Simulation summary

LaHf2Cd3In6 (C2/m), with the lattice vectors of LaHf2Zn3In6 by SOGGA -> calculated band gap 0.00 eV
K3YI6 (R-3) by r²SCAN -> calculated band gap 3.92 eV
MgSeO4 (I-4), (001) in-plane biaxial strain of +1.5% by LDA -> calculated band gap 4.16 eV
ordered In0.2Ga0.8As (I-4m2), with the lattice vectors of InGa4P5 by HSE -> calculated band gap 1.75 eV [expt.: In0.2Ga0.8As (alloy, F-43m): band gap 1.13 eV (film, 300 K, direct; epitaxial single crystal on (100) GaAs, n = 1e17-1e18 cm-3, electroreflectance)]
Hf2LiIn (P4/mmm) by HSE -> calculated band gap 0.00 eV
TiPtO4 (I4_1md) by GGA-PBEsol -> calculated band gap 0.63 eV
B20 RuGe (P213), +2.25% biaxial strain in the (111) plane, other dimensions held by B3PW91 (remark: doubtful) -> calculated band gap 0.98 eV [expt.: unstrained RuGe (B20 cubic, P213): band gap 0.15 eV (ceramic, electrical resistivity)]
LaYGaZn (F-43m) by HSE12 -> calculated band gap 0.00 eV
Mg4Au2In (R-3m) by HSE -> calculated band gap 0.00 eV
SrAgO2 (P4/mmm), -0.8% uniaxial strain parallel to [001] by HISS -> calculated band gap 0.00 eV
RhCu4 (I4/m) by HSE12s -> calculated band gap 0.00 eV
Au3SnBi2 (I4/mmm) by GGA-PBEsol -> calculated band gap 0.00 eV
TiRh2In (P4/mmm) by HSEsol -> calculated band gap 0.00 eV
ordered TlCd0.5Zn0.5F3 (P4/mmm), (001) in-plane biaxial strain of +2.4% by WC -> calculated band gap 3.65 eV
half-Heusler TiPtGe by HSE -> calculated band gap 1.63 eV
Zr6ScGa2N3 (C2/m) by HISS -> calculated band gap 0.00 eV